Computed values

ZrW2N3 (Cm) by r²SCAN -> N(E) within ~0.2 eV of E_F 0.312 states/eV per atom, direction-averaged Drude plasma frequency 3.849 eV, directionally averaged resistivity–mean free path product 16.25 10⁻¹⁶ Ω m²
ordered LiBa0.5Ca0.5As (No. 164) by r2SCAN+SOC -> average volume per atom 24 A^3/atom
NaO3 (P21) by GGA-PBEsol (remark: without LO-TO splitting) -> highest optical phonon frequency at Γ 1066 cm⁻¹
ordered Hf0.5Zr0.5TaSi (No. 107) by GGA-PBEsol -> N(E) within ~0.2 eV of E_F 0.483 states/eV per atom, isotropic shear modulus μ (Hill approximation) 67.05 GPa, Hill-averaged Young's modulus 177.6 GPa, elastic stiffness coefficient c11 213.2 GPa, elastic stiffness coefficient c12 191.1 GPa, elastic stiffness coefficient c13 89.14 GPa
CaZrGa (P4/nmm) by HSE12s+SOC -> average volume per atom 26 A^3/atom
Zn3NCl2I (No. 6) by MACE-MPA-0+D3(BJ) (machine-learned potential) (remark: without LO-TO splitting) -> highest optical phonon frequency at Γ 541 cm⁻¹
Ni2Ge (No. 194), -0.5% equibiaxial strain in (11-20) by PET-OMat-S (machine-learned potential) -> frequency of the lowest Γ-point optical mode (negative values denote imaginary frequencies) 88.83 cm⁻¹
ScWN3 (No. 161) by GGA-PBEsol -> heat of formation -1.0 eV per atom
Sr2MnO2Cl2 (No. 139), ε_[001] = +1.6%, uniaxial by MS1 -> net magnetization 0.7 μB/atom
RbPBr6 (No. 12) by r²SCAN -> heat of formation -0.8 eV per atom
V6PtIn (No. 200) by MACE-MPA-0 (machine-learned potential) -> frequency of the lowest Γ-point optical mode (negative values denote imaginary frequencies) 73.13 cm⁻¹
KRhTe2 (No. 166) by GGA-PBEsol -> bulk elastic modulus 45 GPa
GaPSSe3 (No. 1), +1% equibiaxial strain in (001) by AM05 -> average volume per atom 26 A^3/atom
black P (Cmce), +1.5% shear strain between [100] and [001] by HSE06+D3(BJ) -> computed bandgap energy 0.0 eV; vs measured: unstrained P (black phosphorus, Cmce): band gap 0.3 eV (direct)
KGeO6I (No. 149) by r²SCAN (remark: without LO-TO splitting) -> highest optical phonon frequency at Γ 716 cm⁻¹
ordered Mo0.75W0.25O3 (No. 1), -3% equibiaxial strain in (001) by HISS+SOC -> computed bandgap energy 3.6 eV
CaB2HfO6 (No. 167), -3.6% equibiaxial strain in (0001) by GGA-PBEsol (remark: without LO-TO splitting) -> highest optical phonon frequency at Γ 1278 cm⁻¹
YFe2P2 (No. 139), lattice fixed to that of YRu2P2 by PBEsol+DMFT -> largest screened d-shell local moment in the paramagnetic phase 0.514 μB, maximum equal-time d-shell moment 1.784 μB, mass enhancement factor 1.595
Ba2LaPt3Sn3 (No. 155) by PET-MAD-S 1.6 (machine-learned potential) -> highest Γ-point phonon frequency of the simulation cell 180.7 cm⁻¹
Ca2NF (No. 227) by HSE06 -> average volume per atom 15 A^3/atom
LuMoO4Cl (No. 2), -1% equibiaxial strain in (001) by GGA-PBEsol -> static relative permittivity 9
Na2HfWO6 (R-3) by GGA-PBEsol -> average volume per atom 12 A^3/atom
ordered GaAs0.5Sb0.5 (No. 8), +3% strain along [100], no Poisson relaxation by PET-OMat-S (machine-learned potential) -> frequency of the lowest Γ-point optical mode (negative values denote imaginary frequencies) 47.34 cm⁻¹
Na2ThAs2 (P-3m1) by PBEsol+D4+SOC -> elastic stiffness coefficient c33 62.92 GPa, elastic stiffness coefficient c44 27.97 GPa, VRH Poisson's ratio 0.253, longitudinal sound speed in the polycrystalline material 3.926 km s⁻¹, speed of sound (shear waves, polycrystal) 2.257 km s⁻¹, Debye temperature Θ_D from the average sound velocity 254.1 K
Na4H2O2BrCl (No. 6), ε_[010] = -2%, uniaxial by GGA-PBEsol -> frequency of the lowest Γ-point optical mode (negative values denote imaginary frequencies) 64.37 cm⁻¹
SrSeO4 (No. 88), -0.75% equibiaxial strain in (001) by GGA-PBEsol -> average volume per atom 14 A^3/atom; vs measured: unstrained SrSeO4 (P21/c): volume 14.52 Å³/atom (diffraction)
Ti4V2C3 (P31m) by SevenNet-l3i5 (machine-learned potential) -> frequency of the lowest Γ-point optical mode (negative values denote imaginary frequencies) 202.7 cm⁻¹
MgHf2Au3 (P4/mmm), at 7.5 GPa by r²SCAN -> N(E) within ~0.2 eV of E_F 0.680 states/eV per atom
ordered Mg0.2Cd0.8Te (No. 44) by r²SCAN -> heat of formation -0.7 eV per atom
MoP (No. 62) by r²SCAN -> average volume per atom 15 A^3/atom; vs measured: MoP (P-6m2): volume 14.35 Å³/atom (diffraction)
Cu4HfTe4 (No. 121) by BEEF-vdW -> average volume per atom 26 A^3/atom
ZnTiF6 (R-3) by PET-MAD-S 1.6 (machine-learned potential) -> heat of formation -3.3 eV per atom